Computed values

Task: estimate the PBE result for ReSnSe₄ (No. 187) (under biaxial strain of +0.8% in the (0001) plane).
Answer: calculated band gap 0.00 eV

Q: What does PET-OMat-S (machine-learned potential) give for triclinic Al₁₁Mn₄ (under biaxial strain of +2.4% in the (100) plane)?
A: The mean atomic volume is 14.5 A^3/atom.
When unstrained Al11Mn4 (P-1) is measured, the volume is 14.45 Å³/atom (diffraction).

Task: estimate the PBE result for Sn₂Cu₃Ag₃ (No. 25) (sheared by +2.25% between the [010] and [100] axes).
Answer: mean nearest-neighbor separation 2.787 Å, shortest center-to-vertex distance in the Cu coordination polyhedron 2.716 Å and d_max from Cu to its first coordination shell 3.222 Å

Task: estimate the SevenNet-l3i5 (machine-learned potential) result for GaPd₅As (No. 123) (-1% [110] uniaxial strain).
Answer: mean atomic volume 15.9 A^3/atom

Q: What does r2SCAN give for MgSr₂Ge₂O₇ melilite (+0.5% [001] uniaxial strain)?
A: The mean strain normal to the load axis is -0.125 %.

Task: estimate the PBE result for Zn₂RbBO₃Br₂ (No. 155).
Answer: mean atomic volume 24.4 A^3/atom

Q: What does PET-OMat-S (machine-learned potential) give for Ni₅PtFe₂Mn₂ (No. 99) (+1% [001] uniaxial strain)?
A: The mean atomic volume is 12.1 A^3/atom.

Task: estimate the PBEsol result for AlIn₄Sb₅ (No. 44).
Answer: lattice constant a 4.572 Å, unit-cell parameter b 22.80 Å, cell length c 6.431 Å, density 5.426 g/cc, mean nearest-neighbor separation 2.761 Å and shortest center-to-vertex distance in the In coordination polyhedron 2.812 Å

Task: estimate the PBE result for IrRuCr₆N₂ (No. 123) (under biaxial strain of +1% in the (001) plane).
Answer: mean atomic volume 11.2 A^3/atom

Q: What does PET-OMAD-S (machine-learned potential) give for ZnTeO4 (F-43m)?
A: The second-order elastic constant C11 is 63.99 GPa, the second-order elastic constant C12 is 60.81 GPa and the second-order elastic constant C44 is -2.67 GPa.

Q: What does r2SCAN give for wurtzite SiGe (No. 186)?
A: The isotropic aggregate V_P is 6.610 km/s, the transverse wave speed c_T in a polycrystalline solid is 4.031 km/s and the Debye temperature derived from elastic moduli is 477.4 K.

Task: estimate the PET-OMAD-S (machine-learned potential) result for LaBaSi₄ (No. 10).
Answer: Voigt–Reuss–Hill shear modulus 22.22 GPa, Hill Young's modulus E_H 60.06 GPa, Poisson's ratio (Hill) 0.352, isotropic aggregate V_P 4.498 km/s, transverse wave speed c_T in a polycrystalline solid 2.152 km/s and Debye temperature derived from elastic moduli 255.5 K

Task: estimate the PBE result for IrCo2 (Immm) (+1.5% biaxial strain in the (010) plane).
Answer: magnetic moment per atom 0.00 Bohr magnetons per atom

Q: What does LDA give for HgCdTe₂ (No. 156) (under biaxial strain of -2% in the (0001) plane) (remark: without LO-TO splitting)?
A: The highest optical phonon frequency at Γ is 158 cm-1.

Q: What does LDA give for TaAlCa₂O₆ (No. 87) (-3% [100] uniaxial strain)?
A: The mean atomic volume is 10.6 A^3/atom.

Task: estimate the PBE result for ZnSiO3 (Pnma) (remark: without LO-TO splitting).
Answer: highest optical phonon frequency at Γ 783 cm-1

Q: What does PBEsol give for Ni₃Sb₂PCl (No. 5) (-2% [001] uniaxial strain)?
A: The lattice constant a is 10.90 Å, the unit-cell parameter b is 7.794 Å, the cell length c is 7.534 Å, the density is 7.014 g/cc, the mean nearest-neighbor separation is 2.299 Å and the shortest center-to-vertex distance in the Ni coordination polyhedron is 2.138 Å.

Q: What does SevenNet-l3i5 (machine-learned potential) give for GaAlAg₂Se₄ (No. 39)?
A: The Voigt–Reuss–Hill shear modulus is 13.94 GPa, the Hill Young's modulus E_H is 38.11 GPa, the largest normal-mode wavenumber at the simulation cell's Brillouin-zone center is 366.4 cm-1 and the ΔE vs. I4̄ order is 47.20 meV per atom.

Task: estimate the PBE result for ZrHfGe₂O₈ (No. 3) (under biaxial strain of +1% in the (100) plane).
Answer: calculated smallest valence-to-conduction band gap at the same k-point 2.954 eV

Q: What does LDA give for YGe₂SbTe₅ (No. 156) (+0.8% [0001] uniaxial strain)?
A: The calculated smallest valence-to-conduction band gap at the same k-point is 0.470 eV.

Q: What does CHGNet 0.3.0 (machine-learned potential) give for Sc₂BiTiO₆ (No. 146)?
A: The Voigt–Reuss–Hill shear modulus is 34.40 GPa, the Hill Young's modulus E_H is 94.53 GPa, the second-order elastic constant C11 is 182.0 GPa, the second-order elastic constant C12 is 116.3 GPa, the second-order elastic constant C13 is 97.88 GPa and the second-order elastic constant C33 is 149.2 GPa.

Task: estimate the PBEsol result for Al₂YLaO₆ (No. 121) (-4.5% [001] uniaxial strain).
Answer: mean strain normal to the load axis 1.508 %

Q: What does PBEsol+D3 give for gray selenium (Se) (under biaxial strain of +0.8% in the (0001) plane)?
A: The mean atomic volume is 23.9 A^3/atom.
In the lab, unstrained Se (P3121) shows a volume of 27.26 Å³/atom (diffraction).

Task: estimate the PBE+D4 result for Ba2Al4AsP3 (P21) (-1% uniaxial strain along [100]).
Answer: CBM effective mass 0.49 m_0

Q: What does PBEsol give for alpha-LiFeO2-type InLiO₂?
A: The lattice constant a is 4.334 Å, the cell length c is 9.285 Å, the density is 5.856 g/cc, the mean nearest-neighbor separation is 2.172 Å, the shortest center-to-vertex distance in the O coordination polyhedron is 2.172 Å and the d_max from O to its first coordination shell is 2.177 Å.
Measurements on it find a = 4.312, c = 9.342 Å (single crystal, diffraction).

Q: What does PET-OMAD-S (machine-learned potential) give for Zr₄O₇Te (No. 25) (-1.2% [010] uniaxial strain)?
A: The strain-induced change in total energy is 1.135 meV per atom and the axial stress under uniaxial loading (tensile positive) is -2.147 GPa.

Q: What does PET-OMat-S (machine-learned potential) give for NbWCN (No. 6)?
A: The ΔE_f is -0.33 eV atom⁻¹.

Q: What does MEAM (force field) give for NiCoFe₂ (No. 123) (under biaxial strain of -1.5% in the (001) plane)?
A: The mean atomic volume is 11.5 A^3/atom.

Q: What does LDA give for In3GaSb4 (P-43m)?
A: The mean atomic volume is 32.2 A^3/atom.

Q: What does MS2 give for Al₈Co₄Ti (No. 139)?
A: The DOS near E_F (about ±0.4 eV) is 0.581 states/eV per atom.

Q: What does PBEsol give for CsRb5Au2Ge8 (Pmm2) (-2.4% biaxial strain in the (001) plane)?
A: The CBM effective mass is 0.58 m_0.

Q: What does Stillinger-Weber (force field) give for Cd3HgZn2Te6 (P3m1)?
A: The lowest zone-centre optic mode frequency (negative when imaginary) is 22.50 cm-1.